We ran r2SCAN meta-GGA on LaAu2Sb [R-3m] (no spin) and found that its crystal density is 11.14 g cm⁻³, its cohesive energy is 4.14 eV/atom and its DOS at E_F is 0.356 per eV per atom.

We ran DFT (PBEsol) on the vanadium ruthenium germanide VRuGe [F-43m] and found that its crystal density is 7.88 g cm⁻³ and its DOS at E_F is 1.64 per eV per atom.

When the uranium cobalt silicide UCoSi₂ [Cmcm] is calculated with r2SCAN meta-GGA, the crystal density is 9.14 g cm⁻³, the E_hull (compound itself excluded from the hull) is -32 meV atom⁻¹, the cohesive energy is 5.46 eV/atom and the DOS at E_F is 0.60 per eV per atom.

We ran G₀W₀@r2SCAN on Ga2HfBr6 [P-31m] and found that its minimum direct band gap E_g (G0W0 on r2SCAN) is 3.89 eV and its direct QP gap minus fundamental QP gap (G_0W_0 from r2SCAN) is 0.03 eV.

We ran r2SCAN+rVV10 on PbS [P4/nmm] and found that its mean atomic volume is 26 Å³ per atom. Measurements on PbS (Fm-3m) find a volume of 26.06 Å³/atom (250 K, diffraction).

We ran DFT (PBE) on the lithium carbide LiC₂ [P6/mmm] and found that its crystal density is 2.53 g cm⁻³, its E_hull (compound itself excluded from the hull) is 188 meV atom⁻¹, its cohesive energy is 5.59 eV/atom and its DOS at E_F is 0.08 per eV per atom.

We ran r2SCAN meta-GGA on the lithium zinc aluminum telluride LiZn₂AlTe₄ [I-42m] and found that its mean atomic volume is 29 Å³ per atom.

We ran HSE06 hybrid DFT on Ca2La2O5 [Cmcm] and found that its calculated smallest direct band-gap energy E_g,dir is 4.27 eV.

When the sodium zinc antimonide NaZn₄Sb₃ [P6₃/mmc] is calculated with r2SCAN+rVV10, the bulk modulus K is 39 GPa.

When TlInS₂-III is calculated with r2SCAN+rVV10, the crystal density is 6.71 g cm⁻³, the E_hull (compound itself excluded from the hull) is -44 meV atom⁻¹ and the cohesive energy is 3.50 eV/atom.

When PaNS [P4/nmm] (non-spin-polarized) is calculated with r2SCAN+rVV10, the mean atomic volume is 16 Å³ per atom.

When TaCI [Pmmn] is calculated with HSE06 hybrid DFT, the calculated E_g is 0.0 eV.

When the barium gold germanide BaAu₃Ge [P4/nmm] is calculated with r2SCAN meta-GGA, the crystal density is 11.32 g cm⁻³, the E_hull (compound itself excluded from the hull) is -42 meV atom⁻¹, the cohesive energy is 3.82 eV/atom and the DOS at E_F is 0.49 per eV per atom.

When the magnesium silver phosphide MgAgP [Fddd] is calculated with r2SCAN+rVV10, the mean atomic volume is 20 Å³ per atom.

When the barium iron chromium oxide Ba₅FeCr₂O₈ [Pmmm] is calculated with r2SCAN+U, the ΔE_f is -2.5 eV/atom.

When the calcium hafnium oxide CaHfO₃ [R-3] is calculated with r2SCANh, the ΔE_f is -3.6 eV/atom. Experimentally, CaHfO3 (Pnma) has a formation enthalpy of -433 kcal/mol (298 K).